First-principles data

According to vdW-DF-cx, tetragonal SrCa$_{3}$Mg$_{4}$ (space group #123) has a formation energy per atom of -0.11 eV per atom. At the DFT-HSE06 level, CmO2 (space group Fm-3m) (-1.5% biaxial strain in the (111) plane, other dimensions held) shows a total magnetic moment per atom of 2.00 μ_B/atom. At the PET-OMat-S (machine-learned potential) level, tetragonal W$_{2}$Ta$_{3}$Ni (space group #123) shows a lowest optical phonon frequency at Γ (imaginary shown as negative) of 63.57 cm^-1. According to DFT (LDA), triclinic C$_{6}$Al$_{2}$Cl$_{10}$N$_{2}$S$_{4}$ (space group #2) (1.5 GPa) has a computed direct band gap of 0.831 eV. According to DFT-r2SCAN, rhombohedral Mg$_{2}$FePtO$_{6}$ (space group #148) has a calculated density of 6.330 g/cm³, an average nearest-neighbor distance ⟨d$_{NN}$⟩ of 1.969 Å, a lattice parameter along the a axis of 5.181 Å, a c lattice constant of 13.39 Å and a mean bond length between the Mg site and its 3 nearest neighbours of 1.995 Å. Measurements on unstrained C16H24Cl2N2O4 (P-1) find a volume of 8.71 Å³/atom (100 K, diffraction). At the rVV10 level, triclinic C$_{16}$H$_{24}$Cl$_{2}$N$_{2}$O$_{4}$ (space group #2) (+2% (001) biaxial strain) shows a volume per atom of 8.7 A^3/atom. According to MACE-MPA-0 (machine-learned potential), rhombohedral Ru$_{3}$Co$_{2}$Ni$_{5}$ (space group #166) (remark: without LO-TO splitting) has a highest phonon wavenumber at q = 0 (without LO–TO splitting) of 242 cm^-1. At the DFT-PBEsol level, monoclinic Li$_{4}$Ge$_{2}$S$_{5}$O (space group #8) shows an electron band mass of 0.37 m₀. According to MS1, monoclinic C$_{6}$H$_{2}$F$_{4}$O$_{2}$ (space group #14) (+3% (010) biaxial strain) (remark: doubtful) has a harmonic mean of the directional hole effective masses of 8.258 m₀. When Lu2O3 (Ia-3) is measured, the band gap is 5.5 eV (optical edge). At the DFT-HSE06 level, Lu2O3 (space group R-3c) shows a computed E$_{gap}$ of 5.91 eV. At the BLYP level, Cr3Mo3Si2 (space group R-3) (at 2.5 GPa) shows a near-Fermi-level density of states (DOS, window half-width ≈ 0.4 eV) of 0.682 states/eV per atom. According to DFT-PBEsol, orthorhombic TiAg$_{5}$ (space group #65) has a formation energy per atom of 0.08 eV per atom.